Calculated properties

Calculations on In2 Ni3 Sn3 [R3̄m, #166] with hybrid DFT (HSE06) yield a calculated electronic band gap of 0.00 eV.
With DFT (r2SCAN), we obtain for Nb2 Pb1 S6 [P3̄1m, #162] a calculated density of 4.497 g/cc, a mean nearest-neighbour distance of 2.500 Å, an a of 6.348 Å, a unit-cell parameter c of 6.193 Å and an average distance from the Nb site to its 6 nearest neighbors of 2.447 Å.
Calculations on Hf3Fe [Cmcm] with MS0 yield a mean atomic volume of 18.6 Å³ per atom.
With DFT (r2SCAN), we obtain for Pt3 S4 Se4 Sn1 [P3m1, #156] (at 1 GPa) (remark: doubtful: the gap is so narrow that the bands may be crossed or inverted) a calculated electronic band gap of 0.03 eV.
With r²SCAN+D4, we obtain for C18H10Cl2O2S2 [P-1] (at 1.5 GPa) a hole conductivity effective mass (directional harmonic mean) of 4.013 m_e.
With DFT (PBEsol), we obtain for Ag1 Br2 Cl2 Li1 Rb2 [Pmm2, #25] an extinction coefficient at 193 nm of 0.670.
Calculations on Fe1 Ni4 Pt4 [I4/mmm, #139] (-2.4% uniaxial strain along [100]) with DFT (PBEsol) yield a net spin moment of 0.76 Bohr magnetons per atom.
With optPBE-vdW, we obtain for Co2 Si3 Ti1 Zr2 [Cmc2₁, #36] a calculated electronic band gap of 0.00 eV.
With MACE-MPA-0 (machine-learned potential), we obtain for C1 Cl1 La1 N2 [P2₁/m, #11] a mean atomic volume of 16.0 Å³ per atom. Experiment gives it a volume of 15.92 Å³/atom (diffraction).
With r²SCAN+rVV10, we obtain for O9 Pb3 Ru1 Ti1 Zr1 [Amm2, #38] (+1.2% biaxial strain in the (100) plane) a calculated electronic band gap of 0.00 eV.
With hybrid DFT (HSE06), we obtain for As2 Ce1 Ru2 [I4/mmm, #139] (+2% biaxial strain in the (001) plane) a calculated electronic band gap of 0.00 eV.
Calculations on Ba1 Cd2 Rh3 [P6/mmm, #191] with rev-vdW-DF2 yield a density of electronic states g(E) within roughly 0.2 eV on either side of the Fermi level of 1.261 states/eV per atom.